Simulation summary

Experiment gives SnO2 (P42/mnm) a volume of 11.91 Å³/atom (diffraction). At the LDA level, rutile tin dioxide shows a volume of 12.2 Å³/atom. According to PBEsol, Ti2Pd3NiGe3 (space group Amm2) has a volume of 14.9 Å³/atom. According to PBEsol, cubic Fe1 Mn1 Pt1 Ti1 (space group F-43m, cubic) (+1.5% biaxial strain in the (001) plane) has a volume of 13.5 Å³/atom. According to PBEsol, tetragonal Fe1 Mn1 Pd2 (space group I4/mmm, tetragonal) (remark: not the ground state; doubtful: it relaxed to a cell whose proportions differ from the given one's by over 8%) has a volume of 13.7 Å³/atom. At the PBEsol level, tetragonal Cd1 Co2 In2 Mg1 Ni2 (space group P-4m2, tetragonal) shows a volume of 14.3 Å³/atom. According to PBEsol, Hf5Pt4Au (space group P4/mmm) has a volume of 18.1 Å³/atom. Experimentally, unstrained Ta3B4 (Immm) has a volume of 10.30 Å³/atom (diffraction). At the PBEsol level, Ta3B4 (space group Immm) (+1.2% biaxial strain in the (001) plane) shows a volume of 10.4 Å³/atom. When CB4Cl6O (R3m) at ambient pressure is measured, the volume is 22.69 Å³/atom (292 K, diffraction). At the LDA level, CB4Cl6O (space group R3m) (at 2 GPa) shows a volume of 17.5 Å³/atom. According to PET-MAD-S 1.6+D3(BJ) (machine-learned potential), orthorhombic B2 Ga1 In4 P7 (space group Imm2, orthorhombic) has a volume of 19.9 Å³/atom. At the r²SCAN level, Mo4Rh8Co3Ni (space group Cm) (-1% biaxial strain in the (010) plane) (remark: doubtful) shows a volume of 13.2 Å³/atom. When C5H10N10O2 (P-1) at ambient pressure is measured, the volume is 10.41 Å³/atom (100 K, diffraction). At the HSE06+D3 level, triclinic C5H10N10O2 (space group P-1, triclinic) (at 0.5 GPa) shows a volume of 10.0 Å³/atom. As measured, C18H10Br2N2O4 (P21/c) at ambient pressure has a volume of 11.17 Å³/atom (298 K, diffraction). According to PET-MAD-S 1.6+D3(BJ) (machine-learned potential), monoclinic C18H10Br2N2O4 (space group P21/c, monoclinic) (at 0.5 GPa) has a volume of 10.7 Å³/atom. Measurements on unstrained Cu2CdGeS4 (Pmn21) find a volume of 19.85 Å³/atom (diffraction). According to HSE06, wurtzite-stannite Cu2CdGeS4 (space group Pmn21) (+1.6% uniaxial strain along [001]) has a volume of 20.3 Å³/atom. According to r²SCAN, Ir4B (space group R-3m) has a volume of 13.3 Å³/atom. According to BEEF-vdW, cubic Cu1 Fe3 O1 (space group Pm-3m, cubic) has a volume of 11.4 Å³/atom. At the r2SCAN-L level, CaRhN (space group P42/mmc) shows a volume of 16.3 Å³/atom. In experiments on Cu (Fm-3m), the volume is 11.81 Å³/atom (diffraction). At the optB88-vdW level, cubic copper (Cu) (space group Im-3m, cubic) shows a volume of 11.9 Å³/atom. At the MACE-MPA-0+D3(BJ) (machine-learned potential) level, monoclinic tetracyanoethylene (C6N4) (space group P21/c, monoclinic) (at 2 GPa) (remark: doubtful: it relaxed to a cell whose proportions differ from the given one's by over 8%) shows a volume of 14.0 Å³/atom. At the PBEsol level, orthorhombic Ag2 Cd1 Ge1 S1 Se3 (space group Aem2, orthorhombic) shows a volume of 24.8 Å³/atom. According to HSE12s, Mn5CoIn6 (space group Immm) (remark: doubtful) has a volume of 23.0 Å³/atom. At the GFN1-xTB (tight binding) level, rhombohedral C3 Ti2 V2 (space group R3m, rhombohedral) (-2% biaxial strain in the (0001) plane) shows a volume of 9.8 Å³/atom. At the PBEsol level, orthorhombic Ba4 Co1 (space group Fdd2, orthorhombic) shows a volume of 45.5 Å³/atom. At the PBEsol level, Hf4Ir3RhPt4Zn4 (space group P-43m) shows a volume of 15.5 Å³/atom. At the PBEsol level, tetragonal PZT 50/50 (Pb2ZrTiO6) (space group P4/mmm, tetragonal) shows a volume of 13.2 Å³/atom. At the PET-OMat-S (machine-learned potential) level, cubic Co4 Ir1 Ti1 (space group F-43m, cubic) shows a volume of 12.2 Å³/atom. According to HSE06+D3, C8H4N2Se2 (space group P21/c) (at 0.5 GPa) has a volume of 12.3 Å³/atom. According to PBEsol, orthorhombic As1 Cd4 I1 Se2 (space group Ama2, orthorhombic) has a volume of 30.2 Å³/atom. According to LDA, cubic Al1 Ir1 Li1 Nb1 (space group F-43m, cubic) has a volume of 14.0 Å³/atom. According to OFR2, cubic Co7 Sn1 (space group Fm-3m, cubic) has a volume of 11.5 Å³/atom. According to r²SCAN, orthorhombic Al1 Ga6 P1 Sb6 (space group Imm2, orthorhombic) (-1% biaxial strain in the (001) plane) has a volume of 27.2 Å³/atom. At the PBEsol level, Cr2NbWN4 (space group P3m1) shows a volume of 10.9 Å³/atom. In experiments on unstrained GaN (P63mc), the volume is 11.52 Å³/atom (diffraction). According to HSE06, zinc-blende gallium nitride (-0.8% uniaxial strain along [110]) has a volume of 11.3 Å³/atom.